Computed values

Q: What does rSCAN give for VFe$_3$ (No. 221) (remark: doubtful)?
A: The magnetic moment is 1.20 μB per atom.

Task: estimate the r2SCAN+rVV10 result for ordered In$_{0.25}$Ga$_{0.75}$P (No. 156).
Answer: volume 21.4 Å³ per atom

Task: estimate the hybrid DFT (HSE06) result for MoFeIr$_2$ (No. 123) (uniaxially strained by +1.2% along [001]).
Answer: density of states within about 0.2 eV of the Fermi level 0.412 states/eV per atom, mean Fermi velocity 5.138 10⁵ m/s, energy relative to the unstrained cell 2.745 meV/atom and uniaxial stress, positive in tension 5.526 GPa

Q: What does DFT (PBEsol) give for 2H delafossite YCuO$_2$ (-1.2% isotropic strain within the (10$\bar{1}$0) plane)?
A: The energy relative to the unstrained cell is 4.082 meV/atom and the mean in-plane stress, positive in tension is -3.262 GPa.

Q: What does DFT (r2SCAN) give for CsGaSe3 (Cc) (+1.5% shear strain between [100] and [010]) (remark: doubtful)?
A: The electron effective mass is 0.99 electron masses.

Q: What does HSEsol give for C$_{12}$H$_4$P$_2$Se$_2$ (No. 2)?
A: The computed smallest direct gap is 1.502 eV.

Task: estimate the DFT (r2SCAN) result for Ba$_2$InO$_3$F (No. 129).
Answer: computed band gap 2.82 eV
In the lab, it shows a band gap of 4.28 eV (powder, diffuse reflectance).

Task: estimate the hybrid DFT (HSE06) result for ZnTiGa$_2$ (No. 123).
Answer: computed band gap 0.00 eV